Calculated properties

| compound | symmetry | case | functional | remark | result | experimental value |
|---|---|---|---|---|---|---|
| BN | P-6m2 | +4.5% biaxial strain in the (0001) plane, other dimensions held | DFT (LDA) | - | calculated smallest direct gap 3.928 eV | BN (hexagonal (layered), P63/mmc): smallest direct gap = 6.42 eV (film, 300 K, photocurrent excitation spectroscopy) |
| Ti1 W1 | Cmmm | (001)-plane biaxial strain: -3%, cell clamped out of plane | DFT-PBE | without LO-TO splitting | top zone-centre optical mode 263 cm^-1 | - |
| half-Heusler yttrium platinum bismuthide | - | +2% uniaxial deformation along [111], cell otherwise fixed | optB88-vdW | - | lowest q = 0 optical phonon frequency ν_opt (minus sign if imaginary) 105.9 cm^-1 | - |
| Co3 Fe1 Ni3 Pt1 | P4̄m2 | - | DFT-PBEsol | - | D(E) averaged from about 0.2 eV below to about 0.2 eV above EF 1.025 states/eV per atom; spin polarization near EF -62.08 %; highest spin magnetic moment among all atomic sites 2.667 μ_B | - |
| hexagonal tungsten disilicide | - | (112̄0)-plane biaxial strain: -2% | hybrid DFT (HSE06) | - | calculated smallest direct gap 1.066 eV | - |
| Ag1 Al1 Cu1 Pt1 | Pmmm | -0.8% [010] uniaxial strain | DFT (r2SCAN) | - | calculated VBM–CBM gap 0.0 eV | - |
| As4 Ga1 In3 | Pm | - | DFT-PBE | - | average volume per atom 28 Å^3/atom | - |
| Na2 O6 Ti1 W1 | R3 | - | hybrid DFT (HSE06) | - | calculated smallest direct gap 3.458 eV | - |
| tellurium trioxide (TeO₃) | R3̄c | pressure: 10 GPa | PET-MAD-S 1.6 (machine-learned potential) | without LO-TO splitting | top zone-centre optical mode 876 cm^-1 | - |
| As1 Ga2 P1 | R3m | lattice parameters set to In₂PAs values | GFN1-xTB (tight binding) | without LO-TO splitting | top zone-centre optical mode 235 cm^-1 | - |
| Ge2 Si1 Zr1 | Amm2 | - | DFT-PBE | - | formation energy -0.1 eV/atom | - |
| Al3 Ga1 O6 | Pm | - | DFT-PBE | - | calculated VBM–CBM gap 2.9 eV | Al3 Ga1 O6 (alloy, R-3c): band gap = 7.88 eV (film, XPS energy-loss onset) |
| Nb1 O6 Ru1 Sr2 | C2/m | +2% [010] uniaxial strain | DFT (r2SCAN) | - | calculated VBM–CBM gap 0.0 eV | - |
| Zr2FePt3 | R-3m | +3.6% shear strain between [0001] and [1-100] | DFT-PBEsol | - | magnetic moment per atom 0.3 μ_B/atom | - |
| Co1 Ni1 Pt2 Si4 | Pm | pressure: 6 GPa | DFT (r2SCAN) | - | calculated VBM–CBM gap 0.0 eV | - |
| Ag1 Se3 | P4/mmm | - | DFT-PBE | - | formation energy 0.1 eV/atom | - |